| Compound | Symmetry | System | Functional | Remark | Result | expt. |
|---|---|---|---|---|---|---|
| CuAuBr₆ | #148 | - | DFT-HSE06 | - | computed smallest direct gap 0.648 eV; hole mass (harmonic mean over directions) 0.688 m_e | - |
| ScCaS₂ | #166 | - | DFT-r2SCAN | - | phonon-limited resistivity at 300 K 24.0 μΩ cm | - |
| GaInAsSb | #115 | - | DFT-PBEsol | - | volume 28.4 Å³ per atom | - |
| wurtzite CdS | P63mc | -2% uniaxial strain along [0001] | DFT-PBEsol | doubtful | mean electronic relative permittivity 6.246; long-wavelength refractive index (mean over directions) 2.499 | unstrained CdS (P63mc): electronic permittivity 5.25 (average over crystal directions); unstrained CdS (wurtzite, P63mc): refractive index 2.529 |
| antiperovskite SnCa₃O | #221 | biaxially strained by +1.5% in the (111) plane | rev-vdW-DF2 | - | volume 23.1 Å³ per atom | unstrained SnCa3O (Pm-3m): volume 22.59 Å³/atom (diffraction) |
| PtNiNb₆ | #200 | - | DFT-HSE06 | - | volume 16.6 Å³ per atom | - |
| Sn₃Ga₃Au₂CuZr₃ | #2 | biaxially strained by -3% in the (010) plane | MS-PBEl | - | density of states within about 0.4 eV of the Fermi level 0.406 states/eV per atom | - |
| Sc4P3Se | Pm-3m | - | SevenNet-l3i5 (machine-learned potential) | - | shear modulus (Hill average) 43.25 GPa; Young's modulus (Hill average) 113.9 GPa; elastic constant C11 171.1 GPa; elastic constant C12 69.87 GPa; elastic constant C44 38.95 GPa; Poisson's ratio (Hill average) 0.317 | - |
| Al6BSb7 | R3m | - | DFT-PBEsol | without LO-TO splitting | highest zone-center phonon 542 cm⁻¹ | - |
| chalcopyrite InGaP2 | I-42d | - | PET-OMat-S (machine-learned potential) | - | formation energy -0.32 eV per atom | - |
| BiBa₄Te₂Br | #139 | - | PBEsol+D3 | - | volume 40.6 Å³ per atom | - |
| GaIn₂N₃ | #164 | - | DFT (LDA) | - | computed smallest direct gap 0.619 eV | - |
| Al₃Ti₆C₂N | #8 | biaxially strained by +2.4% in the (010) plane, cell otherwise fixed | MACE-MPA-0 (machine-learned potential) | - | lowest optical phonon at the zone centre (negative if imaginary) 139.5 cm⁻¹ | - |
| Fe | #225 | at 5 GPa | DFT-PBEsol | doubtful | volume 9.7 Å³ per atom | Fe (Fm-3m) at ambient pressure: volume 11.58 Å³/atom (diffraction) |
| Ga₃NPAs | #8 | - | DFT-HSE06 | - | computed band gap 0.47 eV | - |
| Mg3Zn2Se2Te3 | Imm2 | - | DFT-PBEsol | without LO-TO splitting | highest zone-center phonon 311 cm⁻¹ | - |
| GaRh₂Mn | #225 | -1.5% [001] uniaxial strain | BEEF-vdW | - | volume 14.0 Å³ per atom | - |
| NbWS₂Se₂ | #156 | - | rVV10 | - | bulk modulus 53 GPa | - |
| TaZrO₄F | #17 | - | SevenNet-l3i5 (machine-learned potential) | - | bulk modulus 145 GPa | - |
| MgCd₅S₅Se | #156 | - | DFT-PBEsol | - | lowest optical phonon at the zone centre (negative if imaginary) 25.42 cm⁻¹; mean lattice thermal conductivity at 300 K 8.817 W/(m K); lattice thermal conductivity across the c axis at 300 K 9.927 W/(m K); mean lattice thermal conductivity at 300 K with a single isotope of each element 9.125 W/(m K) | - |
| VZrSb | #139 | - | MGGAC | - | density of states within about 0.2 eV of the Fermi level 0.553 states/eV per atom | - |
| Nb₃TaB₃C | #8 | - | DFT-PBEsol | - | transverse speed of sound in a polycrystal 4.387 km/s; elastic Debye temperature 652.3 K | - |
| BeRbK₃As₂ | #160 | - | SevenNet-0 (machine-learned potential) | - | volume 36.5 Å³ per atom | - |
| CuAg₂W | #139 | - | DFT-r2SCAN | - | volume 15.3 Å³ per atom | - |
| Al₂HfTi₃C₂ | #156 | - | DFT-PBEsol | - | lowest optical phonon at the zone centre (negative if imaginary) 80.52 cm⁻¹ | - |
| HfGeO₄ | #65 | biaxially strained by +3% in the (001) plane, cell otherwise fixed | MACE-MPA-0 (machine-learned potential) | without LO-TO splitting | highest zone-center phonon 699 cm⁻¹ | - |
| VGe₂ | #139 | - | DFT-HSE06 | - | volume 14.3 Å³ per atom | - |
| hexagonal Sb₂Te | - | - | rev-vdW-DF2 | - | density of states within about 0.2 eV of the Fermi level 0.067 states/eV per atom | - |
| AlCa₃N₃ | #123 | +2% axial strain along [001] at fixed cross-section | DFT (LDA) | - | density of states within about 0.2 eV of the Fermi level 0.256 states/eV per atom | - |
| MoHfGe | #62 | - | HISS | - | density of states within about 0.4 eV of the Fermi level 0.292 states/eV per atom | - |
| Rb₄HClBr₂ | #10 | - | DFT-HSE06 | - | density 2.960 g/cm³; mean distance to the nearest neighbour 3.289 Å; lattice constant a 8.199 Å; lattice constant b 4.737 Å; lattice constant c 8.236 Å; β of the conventional cell 109.3 ° | - |
| rock-salt TiC | #225 | +1.5% [110] uniaxial strain | DFT-HSE06 | - | density of states within about 0.2 eV of the Fermi level 0.099 states/eV per atom; energy relative to the unstrained cell 3.199 meV/atom; uniaxial stress, positive in tension 7.107 GPa | - |